Calculated properties

Ru (Fm-3m) was studied in PBEsol, where its DOS near E_F (about ±0.4 eV) equals 1.075 states/eV per atom, its G_H equals 198.2 GPa, its VRH-averaged elastic modulus E equals 498.7 GPa, its elastic stiffness coefficient c11 equals 520.4 GPa, its elastic stiffness coefficient c12 equals 256.0 GPa and its elastic stiffness coefficient c44 equals 259.9 GPa. In the lab, Ru (P63/mmc) shows a shear modulus of 172.7 GPa. In the lab, Ru (hcp, P63/mmc) shows a Young's modulus of 414 GPa (293 K, static).

Within rSCAN, a zinc-on-silver substitution (site 3 of 3) in dyscrasite (Ag3Sb) (Pmm2) (16.7% Zn substitution) is found to have a DOS near E_F (about ±0.4 eV) of 0.314 states/eV per atom.

Within LDA, ordered PbS0.8Se0.2 (I4/mmm) is found to have an elastic stiffness coefficient c44 of 18.62 GPa, a ν_VRH of 0.276, a polycrystalline P-wave velocity of 3.644 km/s, a transverse wave speed c_T in a polycrystalline solid of 2.026 km/s and a θ_D from elastic constants of 228.0 K.

Within PET-OMat-S (machine-learned potential), the (100) surface of VPtNi (Imm2) (5.3 Å film) is found to have a surface energy γ of 2.36 J m-2.

Fe3Pt3SbAs2 (P-62m) was studied in WC, where its DOS near E_F (about ±0.4 eV) equals 1.044 states/eV per atom, its degree of spin polarisation around E_F equals -57.26 % and its maximum spin magnetic moment on a single atom equals 2.645 μB.

Within LDA, an iron-on-rhenium substitution in Re2B (I4/mcm) (1-in-16 replacement) is found to have an energy of substitution of -0.29 eV.

The (10-11) surface of Ag4Te3 (R-3m) (3.6 Å film) was studied in PBEsol (remark: doubtful), where its DOS near E_F (about ±0.2 eV) equals 0.717 states/eV per atom.

Al substituting for Si (site 4 of 4) in GeSnSi4N8 (P1) (1 in 8) was studied in PBEsol, where its total magnetization of the cell equals 0.999 μB and its maximum spin magnetic moment on a single atom equals 0.102 μB.

Within r2SCAN+D3(BJ), CaIn2 (P6_3/mmc) ((0001) biaxial strain, ε_∥ = -2.4%) is found to have a DOS near E_F (about ±0.4 eV) of 0.144 states/eV per atom.

The (010) surface plane of CoNiCu (Imm2) (9.0 Å slab) was studied in r²SCAN, where its work function φ equals 4.54 eV.

In substituting for Si in Ti2SiGe (C2/m) (25% In) was studied in r²SCAN, where its DOS near E_F (about ±0.4 eV) equals 0.591 states/eV per atom.

Within PET-OMat-S (machine-learned potential), Ge substituting for In (site 2 of 2) in In2GaP3 (P3m1) (1 in 8) is found to have an energy of substitution of 0.61 eV.

A thin (11-20)-oriented layer of CaAl2Si2 (~8 Å thick, outermost Ca replaced by Mg) was studied in optB88-vdW, where its E_vac − E_VBM equals 4.52 eV.

Within PBE, a niobium-on-titanium substitution in cubic strontium titanate (Pm-3m) (1-in-8 replacement) is found to have a unit-cell edge length a of 3.954 Å, an average nearest-neighbor distance at the 6-coordinate dopant site of 1.983 Å and an atomic volume change ΔΩ/Ω_0 of 1.283 %.

A neutral silicon vacancy (site 4 of 5) in Si5C (P-6m2) (36-atom supercell) was studied in LAK, where its DOS near E_F (about ±0.4 eV) equals 0.170 states/eV per atom.

An isolated sheet of antimony selenide (Pnma) (1L nanosheet) was studied in LDA, where its E_vac − E_VBM equals 5.42 eV. Measurements on Sb2Se3 (orthorhombic, Pbnm setting, Pnma) find an ionisation energy of 5.13 eV ((100) face, XPS valence band edge and secondary electron cut-off).